* hexagonal Cs1 Cu1 I3 in P63/mmc: SevenNet-l3i5 (machine-learned potential) volume per atom 40 Å³ per atom
* orthorhombic ordered Ta0.25Nb0.75N in Imm2: DFT-PBEsol electronic DOS in a window of about ±0.2 eV centered on the Fermi energy 0.097 states/eV per atom
* Ag3In3Sb2 in Pmm2: MACE-MPA-0 (machine-learned potential) ΔHf 0.0 eV per atom
* hexagonal ordered W0.5Mo0.5Se2 in P-6m2: PBE+D3(BJ) me* 0.49 mₑ
* tetragonal Ba2 O6 Ti1 Zr1 in P4/mmm, uniaxial strain ∥ [110]: +2.4%: DFT-PBE (remark: doubtful) me* 0.74 mₑ
* monoclinic Mn1 O1 Pd1 Se1 in Pm, using the CrPdOSe cell parameters: DFT-PBEsol calculated band gap 0.0 eV
* monoclinic Nb2 O5 in P2/m: SevenNet-0+D3(BJ) (machine-learned potential) ΔHf -2.5 eV per atom [observed: formation enthalpy -454 kcal/mol (high-temperature form, 298 K)]
* orthorhombic Ge1 O8 Zr3 in Pmmm, uniaxial strain ∥ [010]: +3%: LAK volume per atom 13 Å³ per atom [observed: unstrained Ge1 O8 Zr3 (I-42m): volume 10.91 Å³/atom (diffraction)]